In experiments on Ni (fcc, Fm-3m) at ambient pressure, the density is 8.9 g/cm³ (298 K). LDA gives Ni in I4/mmm, No. 139 (pressure: 8 GPa) a lattice constant a of 2.832 Å, a unit-cell parameter c of 2.451 Å, a mass density of 9.914 g/cm^3, an average nearest-neighbor distance of 2.348 Å, a shortest Ni–neighbor distance in the first coordination shell of 2.348 Å and a longest Ni–X distance (X = first-shell neighbor) of 2.451 Å.

PBE gives HSbSr2 in P4/mmm, No. 123 (using the Sr2SbF cell parameters) (remark: doubtful) a D(E) averaged from about 0.2 eV below to about 0.2 eV above E_F of 0.019 states/eV per atom.

LDA predicts that Al2As3B2P in P-6m2, No. 187 has a D(E) averaged from about 0.2 eV below to about 0.2 eV above E_F of 0.406 states/eV per atom.

In the lab, ZrTiO4 (alloy, Pbcn) shows a band gap of 3.65 eV (diffuse reflectance at room temperature). PBEsol predicts that ZrTiO4 in I41/a has a theoretical E_gap of 3.15 eV.

HSEsol gives a nanosheet of OSn (uniaxial strain ε_xx = +2.4%, x ∥ shortest lattice vector) an ionisation energy of 6.05 eV.

r2SCAN gives PbCdSSe in P4/mmm a cell volume per atom of 24.9 Å^3/atom.

PBE gives cubic BaO3Zr in Pm-3m, No. 221 a bulk elastic modulus of 150 GPa.

In experiments on unstrained O2Si (P3121), the volume is 12.56 Å³/atom (diffraction). PBE+D3 predicts that O2Si in P3_121, No. 152 (+2.4% (0001) biaxial strain) has a cell volume per atom of 13.0 Å^3/atom.

SevenNet-l3i5 (machine-learned potential) gives InSeTeY in Ima2, No. 46 (remark: without LO-TO splitting) a highest-frequency Γ mode without LO–TO splitting of 199 cm-1.

RPBE gives K3SbAs2Cl2 in Fmm2 (at 3 GPa) (remark: doubtful) a D(E) averaged from about 0.2 eV below to about 0.2 eV above E_F of 0.165 states/eV per atom.

PBEsol predicts that ZnSnN2 in R3m has a mass density of 6.508 g/cm^3, an average nearest-neighbor distance of 2.039 Å, a lattice constant a of 3.383 Å, a unit-cell parameter c of 16.38 Å and an avg. NN distance at the Sn site (4 neighbors) of 2.092 Å.

As measured, HfO3Sr (Pnma) has a band gap of 6.1 eV (film, spectroscopic ellipsometry). PBEsol gives tetragonal perovskite HfO3Sr (+1.5% (001) biaxial strain) a theoretical direct gap E_g,dir of 3.953 eV.

MACE-MPA-0 (machine-learned potential) gives cubic perovskite PbSnO3 in Pm-3m (remark: without LO-TO splitting) a highest-frequency Γ mode without LO–TO splitting of 624 cm-1.

r2SCAN predicts that FeGe2O7Pb2 in P-42_1m, No. 113 has a magnetization M of 0.00 μB per atom.

rev-vdW-DF2 predicts that GeSnTe4 in Cmc2_1, No. 36 has a cell volume per atom of 31.0 Å^3/atom.

rigid-ion Morse (force field) predicts that a sheet of SnGeO4 (-1.6% uniaxial strain along a shortest lattice vector) has an E_strained − E_unstrained of 3.291 meV/atom and a σ_2D (uniaxial, tensile positive) of -2.420 N/m.